Computed values

Crystal	System	observed	Functional	Result
rock-salt niobium carbide	-	volume 11.16 Å³/atom (diffraction)	r2SCAN	cell volume per atom 11 Å3/atom
delta-Al3Ni2	+3% uniaxial strain along [0001]	-	PBEsol	ρ × λ parallel to the c axis 19.78 10⁻¹⁶ Ω m²; uniaxial stress (+ tensile, − compressive) 7.697 GPa